[WC] rhombohedral Cu5Ge in R32, biaxial ε∥ = +1.6%, (0001) plane: density of electronic states g(E) within roughly 0.2 eV on either side of the Fermi level = 0.300 states/eV per atom
[GFN1-xTB (tight binding)] cubic NiSi2 in Fm-3m, biaxial ε∥ = +1.5%, (110) plane: mean atomic volume = 15.1 Å³ per atom [observed: unstrained NiSi2 (Fm-3m): volume = 13.17 Å³/atom (diffraction)]
[r2SCAN+SOC] rhombohedral SiGe in R-3m: computed band gap Eg = 0.46 eV [observed: Si0.5Ge0.5 (alloy, amorphous): optical gap = 1.45 eV (film, hydrogenated a-Si,Ge:H, about 50 at.% Ge, glow discharge, Tauc plot)]
[HISS] cubic MnCoNiZn in F-43m: magnetic moment per atom = 1.56 μB/atom
[PBEsol] orthorhombic tridymite (SiO2) in C222_1, biaxial ε∥ = +1%, (100) plane: computed Eg^dir = 5.572 eV [observed: unstrained SiO2 (P42/mnm): optical gap = 8.75 eV (single crystal, 290 K, optical absorption threshold)]
[SCAN] cubic Fe3PdP in Pm-3m: mean atomic volume = 14.6 Å³ per atom
[MACE-MPA-0 (machine-learned potential)] BaSrPtCl in P21/m (remark: without LO-TO splitting): maximum zone-center phonon frequency (no LO-TO splitting) = 116 cm⁻¹
[SOGGA] MgNi2In in P4/mmm: density of electronic states g(E) within roughly 0.2 eV on either side of the Fermi level = 0.590 states/eV per atom, Fermi velocity averaged over the Fermi surface = 4.913 10⁵ m/s, ħω_p (directional average) = 6.088 eV, basal-plane Drude plasma energy ħω_p = 5.921 eV, intraband plasma frequency ωp (E ∥ c) = 6.409 eV, ⟨ρλ⟩ (orientational average) = 8.062 10⁻¹⁶ Ω m²
[r2SCAN+SOC] monoclinic Cs2Na3H5 in C2/m (remark: doubtful): conduction-band effective mass = 0.56 mₑ
[r2SCAN50] In3Al2As5 in R3m, +4.5% uniaxial strain along [0001]: mean atomic volume = 26.0 Å³ per atom
[rev-vdW-DF2] Ge3S3SeTe2 in P31m: E_f = -0.13 eV per atom
[PET-OMAD-S (machine-learned potential)] K2NaLiZn2S4 in C222: E_f = -1.03 eV per atom
[r2SCAN] hexagonal Y3AuAl3Ge2 in P-62m: E_f = -0.81 eV per atom
[MACE-MPA-0 (machine-learned potential)] hcp Cd in P6_3/mmc, [11-20] axis strained by -2.25%, remaining dimensions unchanged: wavenumber of the lowest-lying optical phonon at the Brillouin zone centre (negative if imaginary) = 30.12 cm⁻¹
[LDA] zinc-blende CdTe, (110) in-plane biaxial strain of +2%, no out-of-plane cell relaxation: computed band gap Eg = 0.48 eV [observed: unstrained CdTe (sphalerite, F-43m): band gap = 1.5 eV (at Γ)]
[r2SCAN] monoclinic Sr5SeS3Te in Cm: cell length a = 13.89 Å, unit cell dimension b = 6.260 Å, unit cell dimension c = 9.833 Å, crystallographic density Dx = 4.064 g/cc, nearest-neighbor distance averaged over all atoms = 3.015 Å, angle β between the conventional lattice vectors a and c = 134.9 deg